DFT results

At the PBE+U level, AgCrSi2O6 (C2/c) shows a lattice constant a of 9.829 Å, a lattice constant b of 8.982 Å, a lattice constant c of 5.387 Å and a β of the conventional cell of 107.2 °.
According to PBEsol+D3(BJ), cubic SrTe2 (Pa-3, #205) has a volume of 37.6 Å³/atom.
At the LDA level, rhombohedral ZrSiC2 (R3m, #160) (uniaxially strained by +1.5% along [0001]) shows a volume of 12.9 Å³/atom.
At the PBEsol level, orthorhombic tridymite (SiO2) (C2221) (+0.75% biaxial strain in the (001) plane) shows a volume of 15.6 Å³/atom. Measurements on unstrained SiO2 (C2221) find a volume of 15.08 Å³/atom (diffraction).
According to AM05, TaSnO4 (Cmmm) (at 3 GPa) has a volume of 12.5 Å³/atom.
At the AM05 level, tetragonal Y4Pd4GaBi (P4/m, #83) shows a calculated band gap of 0.00 eV.
At the revPBE level, LiNbO3-type magnesium metasilicate (uniaxially strained by -0.8% along [1-100]) shows an energy relative to the unstrained cell of 0.741 meV/atom and a uniaxial stress, positive in tension of -2.973 GPa.
At the PBEsol level, orthorhombic La2BiSb3 (Aem2, #39) (-3% (001) biaxial strain, out-of-plane dimension fixed) shows a mean in-plane stress, positive in tension of -4.730 GPa.
At the PW91 level, tetragonal RuNiSi2 (P4/mmm, #123) (at p = 6 GPa) shows a density of states within about 0.2 eV of the Fermi level of 0.317 states/eV per atom and a mean Fermi velocity of 4.970 10⁵ m/s.
According to PBEsol, hexagonal NbNi (P-6m2, #187) has an energy of formation of 0.06 eV/atom. Measurements on NbNi (phase not stated) find a formation enthalpy of -45.2 kJ/mol.
At the PBE level, tetragonal BaSnO2S (P4/mmm, #123) (at p = 3 GPa) (remark: doubtful) shows a density of states within about 0.2 eV of the Fermi level of 0.077 states/eV per atom.
According to PBE, tetragonal TlReS4 (I4_1/amd, #141) (at p = 2 GPa) (remark: doubtful) has a mean electron mass of 0.63 m_e.
According to LDA, cubic CuInCr4S8 (F-43m, #216) has a net moment of 0.84 μB/atom.
According to r²SCAN+D3(BJ), NbW2MoSe8 (Pmm2) (-0.75% biaxial strain in the (010) plane) has a lattice constant a of 3.316 Å, a lattice constant b of 12.97 Å, a lattice constant c of 5.744 Å, a density of 7.989 g/cm³, a mean distance to the nearest neighbour of 2.530 Å and a shortest distance from W to its first shell of neighbours of 2.518 Å.
According to HSE06, tetragonal ScGaAs2O8 (P-4, #81) has a calculated smallest direct gap of 5.782 eV.
At the PET-OMat-S (machine-learned potential) level, Ti2Si3C3Sn2 (R3m) shows a volume of 15.7 Å³/atom.